Calculated properties

formula & symmetry & system & measured & theory & remark & result \\
\hline
CsAs4N3O6 & P6/mmm & +5.4% shear strain between [1-100] and [11-20] & - & DFT-r2SCAN & - & CBM effective mass 0.46 m₀ \\
Se2 Ti1 & Pbcn & fixed PbSe2 cell & Se2 Ti1 (P-3c1): band gap = 0.11 eV (film, 2 layers, 10 K, ARPES) & DFT-PBEsol & - & calculated minimum direct band gap 0.496 eV \\
Al3 Co4 Cr1 & P4/mmm & - & - & DFT-r2SCAN & - & total magnetic moment per atom 0.45 μB/atom \\
Hf1 N5 Zr4 & I4/mmm & (001) plane strained biaxially by -1.2% & - & DFT-r2SCAN & - & electronic DOS in a window of about ±0.2 eV centered on the Fermi energy 0.306 states/eV per atom; strain energy per atom 6.923 meV atom⁻¹; mean in-plane normal stress in the tension-positive convention -8.069 GPa \\
La1 Mg2 O6 Ta1 & R-3 & - & - & DFT-HSE06 & doubtful & hole eff. mass (directional harmonic avg.) 2.538 m₀ \\
Pb1 Se3 Sn1 Zn1 & I4mm & - & - & HSEsol & - & calculated E_gap 0.00 eV \\
C1 O1 S1 & R3m & pressure: 3 GPa & - & GW (G0W0@r2SCAN) & - & calculated E_gap 7.78 eV \\
In4 O8 Si1 & C2/m & - & - & DFT-r2SCAN & - & unit-cell parameter a 13.23 Å; b-axis lattice constant 3.191 Å; c lattice constant 10.10 Å; ρ 6.040 g/cm³; average nearest-neighbour interatomic distance 1.965 Å; conventional-cell β 127.5 degrees \\
La2 O6 Pd1 Zn1 & R-3 & - & - & SCAN+rVV10 & - & cell volume per atom 12.2 Å^3/atom \\
Co3 Cu1 Pt1 & R3m & pressure: 7.5 GPa & - & DFT-PBEsol & - & electronic DOS in a window of about ±0.2 eV centered on the Fermi energy 0.920 states/eV per atom; spin polarisation of the electronic states near the Fermi level -65.43 %; maximum local spin moment 1.713 μ_B \\
BaBi2 & Cmcm & - & - & DFT-r2SCAN & - & cell volume per atom 37.8 Å^3/atom \\
epsilon-Fe2N-type W2C & - & (11-20) plane strained biaxially by -1% & - & DFT-r2SCAN & - & cell volume per atom 12.4 Å^3/atom \\
In1 Ni2 Pt1 & I-4m2 & - & - & WC & doubtful: it includes the strain energy of another functional's geometry & ΔEf -0.19 eV/atom \\
TaPd8 & I4/mmm & - & - & r2SCAN+rVV10 & - & cell volume per atom 14.8 Å^3/atom \\
Cu1 Ta1 & Pm-3m & - & - & WC & doubtful & avg. Fermi velocity vF 3.455 10⁵ m/s \\
Hf3ZrO8 & P-4m2 & -2% biaxial strain in the (110) plane & - & GW (G0W0@PBE) & - & calculated E_gap 5.88 eV \\